Computed values

fcc In; DFT-PBEsol; density 7.469 g/cm³; mean distance to the nearest neighbour 3.305 Å; lattice constant a 4.674 Å; mean distance from the In site to its 12 nearest neighbours 3.305 Å [expt.: In (face-centred tetragonal, I4/mmm): density = 7.31 g/cm³ (293 K)]
Nb2Se3Te (space group P3m1, No. 156); PBE+D3(BJ); density 6.834 g/cm³; mean distance to the nearest neighbour 2.626 Å; lattice constant a 3.468 Å; lattice constant c 12.84 Å; mean distance from the Nb site to its 6 nearest neighbours 2.645 Å
KBe2BO3F2 (space group R-3c); DFT-PBEsol; density 2.417 g/cm³; mean distance to the nearest neighbour 1.593 Å; lattice constant a 4.424 Å; lattice constant c 37.44 Å; shortest distance from Be to another atom 1.526 Å [expt.: a = 4.42, c = 37.487 Å (291 K, diffraction); KBe2BO3F2 (R32): density = 2.41 g/cm³ (single crystal)]
Li3NbO8 (space group I-42m, No. 121); DFT-PBEsol; density 3.196 g/cm³; mean distance to the nearest neighbour 1.674 Å; lattice constant a 5.598 Å; mean distance from the Li site to its first shell of neighbours 2.536 Å
AgH4SbO4 (space group P2/m, No. 10); PBE+D3(BJ); density 4.561 g/cm³; mean distance to the nearest neighbour 1.259 Å; lattice constant a 4.535 Å; lattice constant b 3.676 Å; lattice constant c 6.502 Å; β of the conventional cell 90.69 °
Cu2NbN2Br (space group P-6m2, No. 187); DFT (LDA); density 7.259 g/cm³; mean distance to the nearest neighbour 2.100 Å; lattice constant a 3.079 Å; lattice constant c 9.134 Å; mean distance from the Nb site to its 6 nearest neighbours 2.174 Å
Ga2SeS (space group P2_1/m, No. 11); PBE+D3(BJ); density 4.673 g/cm³; mean distance to the nearest neighbour 2.422 Å; lattice constant a 4.909 Å; lattice constant b 3.725 Å; lattice constant c 9.897 Å; β of the conventional cell 100.4 °
α-AgGaO2; DFT (r2SCAN); density 7.231 g/cm³; mean distance to the nearest neighbour 2.024 Å; lattice constant a 2.991 Å; lattice constant c 18.63 Å; mean distance from the Ga site to its 6 nearest neighbours 1.999 Å [expt.: a = 2.989, c = 18.534 Å (3-layer polytype, powder)]
zinc-blende CdSe (space group F-43m, No. 216), ε_[001] = -3%, uniaxial; DFT-PBE; density 5.360 g/cm³; mean distance to the nearest neighbour 2.681 Å; shortest distance from Cd to its first shell of neighbours 2.681 Å; longest distance from Cd to its first shell of neighbours 2.681 Å; mean transverse strain 1.239 % [expt.: unstrained CdSe (zinc blende, F-43m): density = 5.66 g/cm³]
BaPbO2S (space group P4/mmm, No. 123); DFT-PBE; density 6.612 g/cm³; mean distance to the nearest neighbour 2.478 Å; lattice constant a 4.428 Å; lattice constant c 5.233 Å; mean distance from the Pb site to its 4 nearest neighbours 2.214 Å
delafossite CuScO2 (space group R-3m); DFT-PBEsol; density 4.635 g/cm³; mean distance to the nearest neighbour 1.898 Å; lattice constant a 3.198 Å; lattice constant c 17.05 Å; mean distance from the Sc site to its 6 nearest neighbours 2.106 Å [expt.: a = 3.22, c = 17.099 Å (delafossite)]
HfTiSiGeO8 (space group I-4m2); DFT (LDA); density 6.071 g/cm³; mean distance to the nearest neighbour 1.735 Å; lattice constant a 6.413 Å; lattice constant c 6.053 Å; mean distance from the Ti site to its 8 nearest neighbours 2.110 Å
W3Co2Ni (space group P-3m1, No. 164); DFT-PBE; density 15.11 g/cm³; mean distance to the nearest neighbour 2.496 Å; lattice constant a 4.220 Å; lattice constant c 5.187 Å; mean distance from the W site to its 8 nearest neighbours 2.617 Å
ZnTiNSb (space group P3m1, No. 156); DFT-PBE; density 5.820 g/cm³; mean distance to the nearest neighbour 2.104 Å; lattice constant a 3.320 Å; lattice constant c 7.444 Å; mean distance from the Zn site to its 8 nearest neighbours 2.650 Å
Cs2NaBiI6 (space group P4/mmm, No. 123), P4/mmm configuration, 33% heteroatomic pairs; DFT (r2SCAN); density 4.298 g/cm³; mean distance to the nearest neighbour 3.250 Å
ZrN (space group P6_3/mmc, No. 194); DFT-PBE; density 7.258 g/cm³; lattice constant a 3.185 Å [expt.: ZrN (fcc, Fm-3m): density = 7.32 g/cm³]